Compound	Space group	Case	observed	Method	Remark	Atomic volume [Å³ per atom]
V$_{7}$Ag	I4/mmm, no. 139	-	-	PBEsol	-	13.4
Cu$_{5}$Ge	C2/m, no. 12	-2.4% biaxial strain in the (100) plane	-	MACE-MPA-0 (machine-learned potential)	-	12.2
Ni$_{5}$GeAs	P4/mmm, no. 123	-	-	PBEsol	-	11.8
Hf$_{4}$CuAg$_{3}$Ge$_{8}$	I$\bar{4}$2m, no. 121	-	-	PET-OMat-S (machine-learned potential)	-	17.7
PtCoNi$_{2}$Si$_{8}$	R$\bar{3}$m, no. 166	at 6 GPa	-	MACE-MPA-0 (machine-learned potential)	-	13.6
NbSn2S6	R-3	-	-	HSE06+D3(BJ)	-	21.2
cubic LiCs2SbCl6	Fm-3m, No. 225	-	-	HSE06	-	29.5
AgLi$_{2}$LaBi$_{2}$	P$\bar{3}$m1, no. 164	-	-	vdW-DF-C09	-	23.4
Ti$_{5}$CuNi$_{2}$	P4$_{2}$/mmc, no. 131	-	-	r2SCAN	-	14.3
P	P42/mnm	-	P (Cmce): volume 19.03 Å³/atom (293 K, diffraction)	r2SCAN+D3(BJ)	doubtful	18.3
CoSi2	C2/m	-	CoSi2 (Fm-3m): volume 12.87 Å³/atom (diffraction)	HSE03	-	12.2
FeMn	Pm$\bar{3}$m, no. 221	-	-	r2SCAN	-	11.8
C18H16N4O2	P-1	at 4 GPa	C18H16N4O2 (P-1) at ambient pressure: volume 9.43 Å³/atom (293 K, diffraction)	HSE06+D3(BJ)	-	7.5
C$_{14}$H$_{14}$Cl$_{2}$N$_{2}$O$_{4}$Pt	C2/c, no. 15	-	volume 10.99 Å³/atom (150 K, diffraction)	rVV10	-	10.7
Ta4Pd3Au	Pm	+1% biaxial strain in the (100) plane	-	r2SCAN	-	16.9
Kr	Im-3m	at 2 GPa	-	HSE06+D3	-	38.7
Pt$_{9}$AuSn$_{2}$	P4/mmm, no. 123	+3% biaxial strain in the (001) plane	-	PET-OMat-S (machine-learned potential)	-	16.7
Ba$_{3}$NiO$_{4}$	R$\bar{3}$c, no. 167	+1% uniaxial strain along [0001]	-	PBEsol	-	17.9
AgAu$_{3}$In	P$\bar{1}$, no. 2	-	-	PET-OMat-S (machine-learned potential)	-	20.0
LaCe$_{2}$Fe$_{3}$Ge$_{9}$	Fmm2, no. 42	-	-	PET-OMat-S (machine-learned potential)	-	18.6
CsCl-type PbTe	-	at 3 GPa	PbTe (Fm-3m) at ambient pressure: volume 33.61 Å³/atom (298 K, diffraction)	GFN1-xTB (tight binding)	-	24.9
Pb$_{4}$SnSe$_{3}$Te$_{2}$	I4mm, no. 107	+2% biaxial strain in the (001) plane	-	PBEsol	-	31.3
Ca3Ga2O6	I4/mmm	+1% uniaxial strain along [100]	-	SCAN	-	12.2
ZrTiVTe$_{6}$	Cm, no. 8	-	-	HSE06+D3(BJ)	not the ground state	26.3